Computed values

With DFT (r2SCAN), we obtain for monoclinic TlAgW2O8 (P2) a density of 8.67 g/cm³, an energy above competing phases of -5 meV/atom and a cohesive energy of 5.37 eV/atom.

With r2SCAN+rVV10, we obtain for tetragonal KBrF4 (potassium tetrafluorobromate) (I4/mcm) a volume of 17 Å³ per atom. As measured, KBrF4 (I4/mcm) has a volume of 17.61 Å³/atom (diffraction).

With DFT (r2SCAN), we obtain for orthorhombic IrZn2In (Cmcm) a density of 10.32 g/cm³, an energy above competing phases of 75 meV/atom, a cohesive energy of 3.31 eV/atom and a states at Fermi level of 0.33 per eV per atom.

With r2SCAN+rVV10, we obtain for rhombohedral KSr2Mg2P3 (R-3m) a net magnetic moment of 0.0 μB per atom.

Calculations on monoclinic Li8GdAg (C2/m) with DFT (r2SCAN) yield a formation energy of 0.0 eV per atom.

Calculations on cubic K2AgFeF6 (Fm-3m) with DFT (r2SCAN) yield a largest atomic moment of 3.98 μB, a magnetisation of 0.00 T and a lead of parallel spins over the best other order of -10.5 meV per magnetic atom.

With DFT (r2SCAN), we obtain for orthorhombic TlThF5 (Cmcm) a density of 7.52 g/cm³, an energy above competing phases of 63 meV/atom and a cohesive energy of 5.48 eV/atom.

Calculations on rhombohedral MgFeTi2O6 (R3) with DFT (PBE) yield a density of 4.28 g/cm³, an energy above competing phases of 60 meV/atom, a cohesive energy of 6.13 eV/atom and a states at Fermi level of 0.19 per eV per atom.